DFT results

Calculations on sapphire (aluminum oxide) ((0001) biaxial strain, ε = -3.6%) with DFT-LDA yield a volume per atom of 8.0 Å3/atom. Experimentally, unstrained Al2O3 (R-3c) has a volume of 8.47 Å³/atom (diffraction).
Calculations on ordered Na2AuSb0.5As0.5 (Amm2, No. 38) with GGA-PBE yield a volume per atom of 24.8 Å3/atom.